orthorhombic Mo₂O₄(P₂O₇) in Pnma by r²SCAN+U → static εr 7.6
monoclinic YTiO₃F(001) in C2/m by r2SCAN → surface energy γ 0.70 J/m^2
tetragonal Zn₂GeTe₄ in I-4 by HSE06 → net spin moment 0.00 μB per atom
Mg4SiS6 in Cc by HSE06 → calculated smallest valence-to-conduction band separation at the same k-point 3.82 eV, ρ 2.22 g cm⁻³, energy relative to competing phases 38 meV atom⁻¹
SnSiO4 in I-4 by r2SCAN → ρ 3.28 g cm⁻³, energy relative to competing phases 238 meV atom⁻¹, cohesive energy (E_coh) 5.42 eV/atom
CaPt2Zn4 in P42/mnm by r2SCAN → modulus of rigidity (G) 29 GPa, Young modulus 79 GPa
orthorhombic Sc₄As₃S in Cmmm by r2SCAN → formation enthalpy -1.75 eV/atom
Cr2TeO6 in P42/mnm by the spin-polarised Bethe-Salpeter equation (on G0W0's levels from HSE06) → lowest d-d exciton energy (BSE) 1.94 eV
rhombohedral Sr₉Ni₇O₂₁ in R-3c by r²SCAN+U, at 300 K with vibrations → atomic volume at 300 K with phonon contributions (r2SCAN+U) 12.70 Å^3/atom
orthorhombic CdZn₂S₃ in Fdd2 by r²SCANh → volume per atom 21.3 Å^3/atom
tetragonal Ga₂SbP in I-42d by r2SCAN → net spin moment 0.00 μB per atom
monoclinic Mn₂VO₅ in C2/c by r²SCAN with the gap of HSE06, with independent particles → film extinction coefficient at 193 nm 1.13, film refractive index at 193 nm 2.01
Zn3Hf2O7 in Cmc21 by r²SCAN, harmonic → lowest optical phonon frequency ω_opt(Γ) in r2SCAN (< 0 if imaginary) 24 cm-1, highest Γ-point phonon frequency without LO-TO splitting (r2SCAN) 739 cm-1, lowest wavenumber of the cell-doubling phonons calculated with r2SCAN (negative if imaginary) 41 cm-1, r²SCAN minimum phonon frequency (negative if imaginary, otherwise set to 0) 0 cm-1, phonon cutoff frequency from r2SCAN 739 cm-1, mean phonon wavenumber at the r²SCAN level 321 cm-1
stannite-type Cu₂CdSnTe₄(102) by r²SCAN+rVV10 → surface energy γ 0.49 J/m^2
NaCl-type SnAs by derived from the Boltzmann equation for a metal (on r²SCAN's electron-phonon coupling, with PBEsol's spin-orbit correction) → density × phonon-limited electrical resistivity at 300 K 65.1 μΩ cm g/cm³
ScIn3S6 in R3 by a photodiode's simulation (drift-diffusion, with HSE06's gap and AMSET on r²SCAN's bands) (remark: for evenly absorbed light, since the calculation absorbs none) → PD bandwidth 6.35 GHz, saturation current density J_sat 3377.1 A/cm²
tetragonal La₂O in P4/mmm by r²SCAN, with independent particles → film extinction coefficient at 365 nm 2.07, film refractive index at 365 nm 1.00
monoclinic SrTaF₇ in P2₁/m by r2SCAN → volume per atom 13.1 Å^3/atom
Al2BiP in I-42d by r2SCAN → r2SCAN electron-phonon coupling constant λ at a doping of 0.1 electrons per atom 0.43, r2SCAN logarithmically averaged phonon energy ħω_log with 0.1 added electrons per atom 11.1 meV, r2SCAN superconducting transition temperature from anisotropic theory with 0.1 added electrons per atom 0.8 K, r2SCAN superconducting transition temperature at a doping of 0.1 electrons per atom 0.6 K
HgAl4As4S in R3m by r2SCAN → ρ 4.55 g cm⁻³, energy relative to competing phases 44 meV atom⁻¹, cohesive energy (E_coh) 3.51 eV/atom
Li2BeSiS4 in I-4 by HSE06 → calculated band gap 4.19 eV
hexagonal Co₇Ir in P-6m2 by r2SCAN → calculated band gap 0.00 eV
tetragonal AgHg₂AlTe₄ in I-42m, temperature: 300, grain: 20, mass of: Hg, mass: 88.8 by Boltzmann equation in r²SCAN, with Hg's mass set to 88.8 → direction-averaged κL (20 nm grains, 300 K, r²SCAN phonon BTE, one element's mass changed) 0.45 W m⁻¹ K⁻¹
tetragonal Cu₂CdSiS₄ in I-42m by HSE06 → net spin moment 0.00 μB per atom
hexagonal ScRuSi by isotropic Eliashberg theory in r²SCAN → superconducting Tc within the isotropic approximation to Eliashberg theory 0.0 K; vs measured: ScRuSi (Pnma): superconducting temperature = 2.35 K (with a transition spread from 2.0 to 2.9 K, from the heat capacity's jump, on a polycrystal)
triclinic LiV₄O₅F₇ in P1 by r²SCAN+U → formation enthalpy -2.81 eV/atom
hexagonal TiAs(10-12) in P6₃/mmc by r2SCAN → surface energy γ 1.37 J/m^2
monoclinic B₈O in Cm by Boltzmann equation in r²SCAN → ratio of coherence conductivity κc to total lattice thermal conductivity κL at 300 K (BTE with the r2SCAN functional) 0.00 %, highest-to-lowest directional ratio of lattice thermal conductivity κl at 300 K obtained by solving the BTE with r2SCAN force constants 1.39, minimum over directions of the lattice thermal conductivity κl at 300 K from r2SCAN Boltzmann transport 95.68 W m⁻¹ K⁻¹, mean fractional phonon linewidth at T = 300 K from r²SCAN Boltzmann transport calculations 0.20 %, orientationally averaged κ_lat at 300 K from r2SCAN 113.06 W m⁻¹ K⁻¹
orthorhombic SiAs₂ by r²SCAN+rVV10 → ρ 4.25 g cm⁻³, energy relative to competing phases -28 meV atom⁻¹, cohesive energy (E_coh) 3.75 eV/atom; vs measured: density = 4.3 g/cm³
monoclinic Mg₂FeNb₂O₈ in C2/c by r²SCAN+U (remark: the magnetic order is undecided) → max. atomic moment 3.43 μB, magnetisation μ0M 0.32 T, min(E_non-FM) − EFM 0.0 meV per magnetic atom
TiTaAl6 in P4/mmm, (101) surface by r2SCAN → surface energy γ 1.96 J/m^2
tetragonal BaPdSi₃ in I4mm by PBEsol → modulus of rigidity (G) 52 GPa, Young modulus 132 GPa